hybrid DFT (HSE06) gives BePb₂₆S₂₇ in P3m1 a theoretical band gap of 1.01 eV. hybrid DFT (HSE06) predicts that thallium(I) oxalate in Pbam has a theoretical band gap of 3.40 eV. hybrid DFT (HSE06) gives GdVAs30Te16Se32 in Cm a theoretical band gap of 1.03 eV. hybrid DFT (HSE06) predicts that GdTiTaO6 in P21/c has a theoretical band gap of 5.18 eV. DFT (r2SCAN) gives NaBiCd4O4(BO3)2 in Pnma a theoretical band gap of 1.16 eV. DFT (r2SCAN) predicts that Gd₆LaN₁₀NaZr₂ in P6̄m2 has a theoretical band gap of 0.22 eV. hybrid DFT (HSE06) gives Na3Ge5TaO14 in P321 a theoretical band gap of 4.50 eV. DFT (r2SCAN) predicts that N₁₅Sc₄Zr₈ in C2/m has a theoretical band gap of 0.00 eV. G0W0 with spin-orbit coupling predicts that thallium arsenic selenide in R3m has a theoretical band gap of 1.25 eV. In the lab, it shows a band gap of 1.3 eV. hybrid DFT (HSE06) predicts that bismuth oxide in P4/nmm has a theoretical band gap of 0.91 eV. As measured, Bi2O3 (cubic) has a band gap of 2.9 eV (300 K, approximate). DFT (r2SCAN) gives N₁₀Sn₂Zr₁₁ in R3̄m a theoretical band gap of 0.00 eV. DD-RSH-CAM with spin-orbit coupling predicts that Yb2ScTaO6 in R3 has a theoretical band gap of 2.62 eV. hybrid DFT (HSE06) predicts that Na2Sn3O7 in P-1 has a theoretical band gap of 3.94 eV. hybrid DFT (HSE06) predicts that Ge₂SSeSn₂Te₂ in Pmc2₁ has a theoretical band gap of 0.70 eV. hybrid DFT (HSE06) predicts that BiRh₂Sb in Amm2 has a theoretical band gap of 0.00 eV. r²SCANh predicts that Ag₂MoO₅ in P1̄ has a theoretical band gap of 0.75 eV. hybrid DFT (HSE06) predicts that Al₂MgTe₆Zn₂ in C2 has a theoretical band gap of 2.51 eV. hybrid DFT (HSE06) predicts that Be₂CuHgInTe₅ in P2₁ has a theoretical band gap of 1.62 eV. hybrid DFT (HSE06) gives Bi₂O₈ScY in C2 a theoretical band gap of 2.23 eV. DFT (PBEsol) predicts that Au₃Pt₁₃Zr₄ in P3̄m1 has a theoretical band gap of 0.00 eV. DD-RSH-CAM with spin-orbit coupling gives silver bismuth sulfide in C2/c a theoretical band gap of 0.93 eV. As measured, AgBiS2 (alloy, Fm-3m) has a band gap of 0.79 eV (photothermal deflection spectroscopy). hybrid DFT (HSE06) predicts that MgO₃Zn₂ in Cmc2₁ has a theoretical band gap of 3.43 eV. In experiments on MgO3Zn2 (alloy, P63mc), the band gap is 3.99 eV (film, optical transmission). HSE06+D3 predicts that RbNaLiAlAs2 in Pbcm has a theoretical band gap of 2.35 eV. DD-r²SCANH with spin-orbit coupling gives CoOsSiP7 in Pc a theoretical band gap of 0.91 eV.